{"formula": "TiNbSi4", "sg": "F222", "case": "-3.6% biaxial strain in the (010) plane", "xc": "PET-OMat-S (machine-learned potential)", "volume [Å³/atom]": 13.8}
{"formula": "monoclinic ordered Si1.5Ge1.5N4", "sg": "Pm, no. 6", "xc": "DFT-PBEsol", "volume [Å³/atom]": 11.5}
{"formula": "sphalerite-type cadmium selenide", "case": "(001)-plane biaxial strain: +1%", "xc": "DFT-PBE", "volume [Å³/atom]": 30.0, "experiment": "unstrained CdSe (P63mc): volume 28.05 Å³/atom (diffraction)"}
{"formula": "B2 ScAg", "sg": "Pm-3m, no. 221", "xc": "DFT (r2SCAN)", "volume [Å³/atom]": 20.0, "experiment": "volume 19.86 Å³/atom (diffraction)"}
{"formula": "cubic Cs2TeCl6 (cesium tellurium chloride)", "sg": "Fm-3m, no. 225", "xc": "MACE-MPA-0 (machine-learned potential)", "volume [Å³/atom]": 36.0, "experiment": "volume 31.69 Å³/atom (diffraction)"}
{"formula": "trigonal K2PtC2", "sg": "P-3m1, no. 164", "xc": "TPSS", "volume [Å³/atom]": 24.6}
{"formula": "rhombohedral ordered Sn0.125Si0.875", "sg": "R3m, no. 160", "xc": "DFT (LDA)", "volume [Å³/atom]": 21.0}
{"formula": "tetragonal Na4MgAu", "sg": "I422, no. 97", "xc": "DFT-PBE", "volume [Å³/atom]": 29.2}
{"formula": "rock-salt ZrS", "sg": "Fm-3m", "xc": "DFT-PBEsol", "volume [Å³/atom]": 17.2, "experiment": "ZrS (P4/nmm): volume 19.88 Å³/atom (diffraction)"}
{"formula": "W2MoTiSi5", "sg": "Cm", "xc": "PET-MAD-S 1.6 (machine-learned potential)", "volume [Å³/atom]": 13.9}
{"formula": "rhombohedral CoNi3Si8", "sg": "R-3m, no. 166", "case": "(0001)-plane biaxial strain: +0.5%", "xc": "GFN1-xTB (tight binding)", "volume [Å³/atom]": 14.6}
{"formula": "rhombohedral BiRuO3", "sg": "R3c, no. 161", "case": "-0.75% axial strain in the [0001] direction", "xc": "DFT-PBE", "volume [Å³/atom]": 12.3}
{"formula": "orthorhombic NbW3S8", "sg": "Pmm2, no. 25", "case": "+2.4% axial strain in the [001] direction", "xc": "PBE+D3(BJ)", "volume [Å³/atom]": 17.9}
{"formula": "monoclinic In2GaAl3As6", "sg": "Cm, no. 8", "xc": "SevenNet-l3i5 (machine-learned potential)", "volume [Å³/atom]": 25.6}
{"formula": "tetragonal HfWO5", "sg": "I4mm, no. 107", "xc": "DFT-PBEsol", "volume [Å³/atom]": 19.2}
{"formula": "HfZrS4", "sg": "P-1", "xc": "PET-OMat-S+D3(BJ) (machine-learned potential)", "volume [Å³/atom]": 21.7}
{"formula": "hexagonal Sc5PtSb3", "sg": "P6_3/mcm, no. 193", "case": "(0001)-plane biaxial strain: +3%", "xc": "DFT-PBE", "volume [Å³/atom]": 22.7}
{"formula": "hexagonal indium nitride", "xc": "DFT (r2SCAN)", "volume [Å³/atom]": 15.6, "experiment": "volume 15.39 Å³/atom (diffraction)"}
{"formula": "monoclinic ordered Sn0.5Ge0.5Sb2Te4", "sg": "C2/m, no. 12", "case": "(100)-plane biaxial strain: -2.4%", "xc": "DFT-PBE", "volume [Å³/atom]": 30.4}
{"formula": "trigonal ordered Mg0.5Cd0.5S", "sg": "P3m1, no. 156", "xc": "SevenNet-l3i5 (machine-learned potential)", "volume [Å³/atom]": 24.7}
{"formula": "zinc-blende cadmium telluride", "xc": "Stillinger-Weber (force field)", "volume [Å³/atom]": 34.0, "experiment": "volume 34.01 Å³/atom (diffraction)"}
{"formula": "CuAu-ordered Al0.5In0.5As", "case": "(001)-plane biaxial strain: -1.2%", "xc": "DFT-PBE", "volume [Å³/atom]": 26.2}
{"formula": "monoclinic SbNb2BiO10", "sg": "Pm, no. 6", "xc": "DFT-PBE", "volume [Å³/atom]": 14.4}
{"formula": "trigonal Ga2AlSb3", "sg": "P3m1, no. 156", "case": "(10-10)-plane biaxial strain: +1%", "xc": "DFT (r2SCAN)", "volume [Å³/atom]": 29.5}